Simulation summary

1. MnSiSb2 [P3m1], (11-20) surface, 8.1 Å film: LDA work function φ 4.84 eV
2. MnGaGe [P4/nmm], (100) surface, 5.9 Å film: r²SCAN work function φ 4.55 eV
3. monoclinic CrF₂ [P2₁/c], (001) surface plane, 9.4 Å thick film: GGA-PBEsol work function φ 4.44 eV
4. orthorhombic TiTaSi₄ [Amm2], (010) surface plane, 3.5 Å thick film: GGA-PBEsol work function φ 4.70 eV
5. Ti₂HgSn, (110) thin film, approximately 7 Å in thickness, {101}-oriented with respect to the parent tetragonal axes: GGA-PBE work function φ 4.19 eV
6. monoclinic Li₃Mg₂ [C2/m], (110) surface plane, 9.1 Å thick film: PBEsol+D3(BJ) work function φ 3.25 eV
7. rhombohedral CoNiSi₄ [R3̄m], (112̄0) surface plane, 7.5 Å thick film: GGA-PBEsol work function φ 5.03 eV
8. anti-NiAs-type NbN, (101̄0) surface plane, 10.3 Å thick film: GGA-PBEsol work function φ 3.77 eV [experiment: NbN (phase not stated): work function 3.92 eV]
9. SnCu, (101̄0) thin film, film thickness ~7 Å: GGA-PBEsol work function φ 4.27 eV
10. InGaO₂, free-standing 2D crystal: PW91 (remark: doubtful) work function φ 4.45 eV
11. L11 CoPt, (112̄0) surface plane, 9.3 Å thick film: LDA work function φ 4.92 eV
12. tetragonal SrAgNiAs₂ [I4̄m2], (100) surface plane, 4.3 Å thick film: GGA-PBEsol work function φ 3.74 eV
13. orthorhombic MnCoPtNi [Pmm2], (110) surface plane, 4.3 Å thick film: GGA-PBEsol work function φ 5.01 eV
14. Sb, (112̄0) thin film, about 11 Å thick, with bismuth in place of the outermost antimony: GGA-PBE work function φ 4.00 eV
15. cubic La₃Mg [Pm3̄m], (111) surface plane, 11.6 Å thick film: GGA-PBE work function φ 3.12 eV
16. rhombohedral W₆Cr₇ [R3̄m], (101̄1) surface plane, 8.2 Å thick film: r²SCAN (remark: doubtful) work function φ 4.47 eV
17. cubic ZrN, (001) surface plane, 11.5 Å thick film: GGA-PBE work function φ 2.32 eV [experiment: ZrN (Fm-3m): work function 3.9 eV]
18. rhombohedral FeMnSSe [R3m], (112̄0) surface plane, 5.2 Å thick film: WC work function φ 4.36 eV
19. orthorhombic Ta₂TiC₃ [Immm], (001) surface plane, 4.7 Å thick film: LDA work function φ 4.52 eV
20. FeNiB₂, (010) thin film, approximately 7 Å thick, indexed in the ordered unit cell, with Mn on the outermost Fe sites: r²SCAN (remark: doubtful) work function φ 4.52 eV
21. cuprostibite (Cu₂Sb), (001) surface plane, 12.3 Å thick film: GGA-PBE work function φ 4.53 eV
22. tetragonal ZrLiSiAs [P4/nmm], (100) surface plane, 7.3 Å thick film: r²SCAN work function φ 3.96 eV
23. HfZr2CN2 [I4mm], (110) surface, 6.9 Å film: GGA-PBE work function φ 2.70 eV
24. MoC, (101̄0) thin film, about 8 Å thick, with phosphorus in place of the outermost carbon: GGA-PBEsol work function φ 5.01 eV
25. orthorhombic NbMoSe₄ [Pmma], free-standing 2D crystal, layer number N = 1: PBE+D3(BJ) work function φ 5.45 eV
26. fcc Ir [Fm3̄m], (110) surface plane, 4.1 Å thick film: LDA work function φ 5.22 eV [experiment: work function 5.42 eV (fcc, single crystal, (110) face, field emission retarding potential)]
27. hcp Cd [P63/mmc], (0001) surface, 22.6 Å film: PBEsol+SOC work function φ 3.95 eV [experiment: Cd (hexagonal close-packed, P63/mmc): work function 4.07 eV (photoelectric)]
28. Sn4Te5SSe2, sheet: GGA-PBEsol (remark: doubtful) work function φ 5.07 eV
29. tetragonal ZrCuSiAs [P4/nmm], (100) surface plane, 7.3 Å thick film: r²SCAN work function φ 4.59 eV
30. orthorhombic W₂MoSi₆ [C222], (001) surface plane, 13.3 Å thick film: LDA work function φ 4.69 eV
31. delafossite PdCoO2 [R-3m], (10-10) surface, 4.1 Å film: r²SCAN work function φ 5.82 eV [experiment: PdCoO2 (R-3m): work function 7.8 eV (single crystal, (0001) face, scanning tunnelling microscopy)]
32. In, (001) thin film, about 11 Å thick, with aluminum in place of the outermost indium: GGA-PBEsol work function φ 4.34 eV